zinc-blende gallium bismide was studied in DFT-PBE, where its lattice constant a equals 6.454 Å, its density equals 6.887 g/cm³, its mean distance to the nearest neighbour equals 2.795 Å, its shortest distance from Bi to its first shell of neighbours equals 2.795 Å and its longest distance from Bi to its first shell of neighbours equals 2.795 Å.
Within DFT-r2SCAN, aluminum orthoniobate (AlNbO₄) in Pbcn, orthorhombic (-2.4% biaxial strain in the (001) plane) is found to have a lattice constant a of 4.371 Å, a lattice constant b of 11.03 Å, a lattice constant c of 4.859 Å, a density of 5.215 g/cm³, a mean distance to the nearest neighbour of 1.875 Å and a shortest distance from Nb to its first shell of neighbours of 1.896 Å.
Within DFT-PBE, Mg4RhNi6P6 in Im-3m is found to have a lattice constant a of 7.640 Å.
Experimentally, Au3In (Pmmn) has a = 4.746, b = 5.864, c = 5.168 Å (diffraction, on the paper's own axes). Within DFT-r2SCAN, epsilon-Au₃In is found to have a lattice constant a of 4.731 Å, a lattice constant b of 6.030 Å, a lattice constant c of 5.174 Å, a density of 15.88 g/cm³ and a mean distance to the nearest neighbour of 2.917 Å.
Within DFT-PBE, In₄PN₃ in P4̄3m, cubic is found to have a lattice constant a of 5.279 Å, a density of 6.007 g/cm³ and a mean distance to the nearest neighbour of 2.263 Å.
Within DFT-PBEsol, Bi₂RuFeO₆ in R3, rhombohedral is found to have a lattice constant a of 5.619 Å, a lattice constant c of 13.29 Å, a density of 9.194 g/cm³ and a mean distance to the nearest neighbour of 2.069 Å.
Within DFT-PBEsol, Cs₄SeS₄ in P4̄3m, cubic is found to have a lattice constant a of 6.916 Å, a density of 3.708 g/cm³, a mean distance to the nearest neighbour of 2.871 Å, a shortest distance from Cs to its first shell of neighbours of 3.452 Å and a longest distance from Cs to its first shell of neighbours of 3.636 Å.
BiCrSnO₅ in C2/m, monoclinic was studied in PBE+U, where its lattice constant a equals 13.55 Å, its lattice constant b equals 5.489 Å, its lattice constant c equals 7.251 Å and its β of the conventional cell equals 112.6 °.
In experiments on SiSe2 (Ibam), a = 5.998 Å (structure determination, on the paper's own axes) and the density is 3.65 g/cm³. Within r2SCAN+D3(BJ), orthorhombic silicon(IV) selenide is found to have a lattice constant a of 5.946 Å, a lattice constant b of 9.669 Å, a lattice constant c of 5.839 Å, a density of 3.681 g/cm³, a mean distance to the nearest neighbour of 2.280 Å and a shortest distance from Si to its first shell of neighbours of 2.280 Å.
YInSc5N7 in Cm (+1% biaxial strain in the (001) plane) was studied in DFT-PBEsol, where its lattice constant a equals 10.78 Å, its lattice constant b equals 3.256 Å, its lattice constant c equals 9.605 Å, its density equals 5.218 g/cm³, its mean distance to the nearest neighbour equals 2.229 Å and its shortest distance from Y to its first shell of neighbours equals 2.343 Å.
Within PBE+U, Ca₃Ru₂MnO₉ in P1, triclinic is found to have a lattice constant a of 5.423 Å, a lattice constant b of 5.449 Å and a lattice constant c of 6.900 Å.
In experiments on unstrained GeSb2Te4 (R-3m), a = 4.25, c = 41 Å (selected-area electron diffraction). In experiments on unstrained GeSb2Te4 (stable, layered, R-3m), the density is 6.467 g/cm³ (calculated from lattice parameters). Within DFT-PBEsol, GST-124 (GeSb₂Te₄) in R3̄m, rhombohedral (+2.4% biaxial strain in the (0001) plane) is found to have a lattice constant a of 4.347 Å, a lattice constant c of 37.51 Å, a density of 6.709 g/cm³, a mean distance to the nearest neighbour of 3.001 Å, a shortest distance from Sb to its first shell of neighbours of 3.039 Å and a longest distance from Sb to its first shell of neighbours of 3.121 Å.